Computed values

vdW-DF3-opt2 gives Au3PdRbC6N6 in P312 (lattice parameters set to KPdAu3C6N6 values) (remark: doubtful: the average over energy may be far from the value at the Fermi level itself, and can even change the other way) an electronic DOS in a window of about ±0.4 eV centered on the Fermi energy of 0.330 states/eV per atom.

SevenNet-l3i5 (machine-learned potential) predicts that Cs2LiInCl6 in Fm-3m has an atomic volume of 28.9 Å3/atom. In the lab, Cs2LiInCl6 (R-3m) shows a volume of 28.02 Å³/atom (diffraction).